Computed values

crystal  space group  method  volume [Å³/atom]  lab value
LuZrPd2  No. 225  r²SCAN  19  -
Zr3GeO8  No. 215  r²SCAN  11  Zr3GeO8 (I-42m): volume = 10.91 Å³/atom (diffraction)
NaSnSb  No. 186  optB88-vdW  33  -
RuBe2  No. 189  r²SCAN  11  -
ReCoP2  No. 194  r²SCAN  13  -
Ca3Co2O6  R-3c  r²SCAN  11  -
Ta2BeGe2  No. 127  GGA-PBEsol  15  -
TcIrB4  No. 51  r2SCAN+rVV10  9  -
CaCd2As2  No. 164  r2SCAN+rVV10  24  volume = 23.99 Å³/atom (diffraction)
MgZnMo3O8  P63mc  r²SCAN  11  -
niobium oxydichloride  No. 31  r2SCAN+rVV10  20  -
AgBi2  No. 140  r²SCAN  27  -
CaOsCuH6  No. 160  r²SCAN  10  -
Tl2BiF5  C2  r²SCAN  19  -
HfAuBe  No. 189  r²SCAN  16  -
BaAg2CuTe3  No. 11  r²SCAN  28  -